DFT results

When trigonal LiNiO6I in No. 149 is calculated with LDA+U, the Voigt–Reuss–Hill shear modulus is 44.41 GPa, the aggregate Young's modulus Y (VRH) is 114.4 GPa, the C11 is 253.4 GPa, the C12 is 99.86 GPa and the C13 is 30.72 GPa.
We ran SevenNet-0 (machine-learned potential) on HfTiO4 in Cmmm and found that its Voigt–Reuss–Hill shear modulus is 94.10 GPa, its aggregate Young's modulus Y (VRH) is 245.2 GPa, its ν (Hill average) is 0.303, its polycrystalline longitudinal sound velocity is 6.965 km s⁻¹, its polycrystalline transverse sound velocity is 3.704 km s⁻¹ and its Debye temperature derived from elastic moduli is 542.5 K.
We ran EAM (force field) on B2 TiCo in Pm-3m and found that its Voigt–Reuss–Hill shear modulus is 29.99 GPa, its aggregate Young's modulus Y (VRH) is 83.49 GPa, its C11 is 132.6 GPa, its C12 is 127.3 GPa, its C44 is 87.65 GPa and its ν (Hill average) is 0.392. Experiment gives it a shear modulus of 54 GPa, a Young's modulus of 143 GPa, a C11 of 203 GPa (rectangular parallelepiped resonance), a C12 of 129 GPa (rectangular parallelepiped resonance) and a C44 of 68 GPa (rectangular parallelepiped resonance).
We ran rev-vdW-DF2 on trigonal TlGeS3 in No. 162 and found that its Voigt–Reuss–Hill shear modulus is 14.35 GPa, its aggregate Young's modulus Y (VRH) is 37.19 GPa, its C11 is 84.31 GPa, its C12 is 32.43 GPa, its C13 is 10.69 GPa and its C33 is 33.92 GPa.
We ran PET-OMat-S (machine-learned potential) on Ti5Pb3 in Cmmm and found that its Voigt–Reuss–Hill shear modulus is 20.99 GPa, its aggregate Young's modulus Y (VRH) is 58.53 GPa, its ν (Hill average) is 0.394, its polycrystalline longitudinal sound velocity is 3.653 km s⁻¹, its polycrystalline transverse sound velocity is 1.526 km s⁻¹ and its Debye temperature derived from elastic moduli is 189.9 K.
We ran PET-OMAD-S (machine-learned potential) on rhombohedral V2InN in No. 160 and found that its Voigt–Reuss–Hill shear modulus is 74.64 GPa, its aggregate Young's modulus Y (VRH) is 190.2 GPa, its C11 is 229.5 GPa, its C12 is 60.04 GPa, its C13 is 110.4 GPa and its C33 is 259.6 GPa.
We ran SevenNet-0 (machine-learned potential) on Ga4P3F3 in Cm and found that its Voigt–Reuss–Hill shear modulus is 17.50 GPa, its aggregate Young's modulus Y (VRH) is 46.67 GPa, its ν (Hill average) is 0.334, its polycrystalline longitudinal sound velocity is 4.193 km s⁻¹, its polycrystalline transverse sound velocity is 2.096 km s⁻¹ and its Debye temperature derived from elastic moduli is 267.7 K.
We ran SevenNet-0 (machine-learned potential) on tetragonal CuSbAs2 in No. 122 and found that its Voigt–Reuss–Hill shear modulus is 2.17 GPa, its aggregate Young's modulus Y (VRH) is 6.42 GPa, its C11 is 51.96 GPa, its C12 is 49.48 GPa, its C13 is 51.49 GPa and its C33 is 66.99 GPa.
When orthorhombic BaAg2GeS4 in No. 23 is calculated with PET-OMAD-S (machine-learned potential), the Voigt–Reuss–Hill shear modulus is 17.96 GPa, the aggregate Young's modulus Y (VRH) is 47.39 GPa, the ν (Hill average) is 0.320, the polycrystalline longitudinal sound velocity is 3.674 km s⁻¹, the polycrystalline transverse sound velocity is 1.892 km s⁻¹ and the Debye temperature derived from elastic moduli is 222.1 K.
When orthorhombic carbon diselenide (CSe2) in No. 64 (under 4 GPa) is calculated with r2SCAN+D3(BJ), the Voigt–Reuss–Hill shear modulus is 9.92 GPa, the aggregate Young's modulus Y (VRH) is 26.52 GPa and the ν (Hill average) is 0.337.
When tetragonal Sc4CPb2 in No. 139 is calculated with HSE06, the Voigt–Reuss–Hill shear modulus is 50.81 GPa, the aggregate Young's modulus Y (VRH) is 126.0 GPa, the C11 is 183.6 GPa, the C12 is 32.87 GPa, the C13 is 30.80 GPa and the C33 is 172.4 GPa.
We ran PET-OMat-S (machine-learned potential) on trigonal AgNi2InSb in No. 156 and found that its Voigt–Reuss–Hill shear modulus is 39.49 GPa, its aggregate Young's modulus Y (VRH) is 104.9 GPa, its C11 is 159.7 GPa, its C12 is 92.89 GPa, its C13 is 65.16 GPa and its C33 is 152.7 GPa.
We ran PET-OMat-S (machine-learned potential) on Cd5MgSTe5 in Pmm2 and found that its Voigt–Reuss–Hill shear modulus is 13.75 GPa, its aggregate Young's modulus Y (VRH) is 36.70 GPa, its ν (Hill average) is 0.335, its polycrystalline longitudinal sound velocity is 3.298 km s⁻¹, its polycrystalline transverse sound velocity is 1.644 km s⁻¹ and its Debye temperature derived from elastic moduli is 169.2 K.
We ran PET-OMAD-S (machine-learned potential) on hexagonal tungsten digermanide (WGe2) in No. 180 and found that its Voigt–Reuss–Hill shear modulus is 109.7 GPa, its aggregate Young's modulus Y (VRH) is 275.4 GPa, its C11 is 327.4 GPa, its C12 is 87.79 GPa, its C13 is 131.4 GPa and its C33 is 336.5 GPa.
We ran PET-OMat-S (machine-learned potential) on monoclinic Pb2MgMoO6 in No. 12 and found that its Voigt–Reuss–Hill shear modulus is 50.71 GPa, its aggregate Young's modulus Y (VRH) is 134.0 GPa, its ν (Hill average) is 0.321, its polycrystalline longitudinal sound velocity is 4.890 km s⁻¹, its polycrystalline transverse sound velocity is 2.510 km s⁻¹ and its Debye temperature derived from elastic moduli is 355.9 K.
We ran PET-OMat-S (machine-learned potential) on Al4SnSiS2 in I-4 and found that its Voigt–Reuss–Hill shear modulus is 29.66 GPa, its aggregate Young's modulus Y (VRH) is 75.55 GPa, its C11 is 81.03 GPa, its C12 is 46.00 GPa, its C13 is 40.33 GPa and its C33 is 85.46 GPa.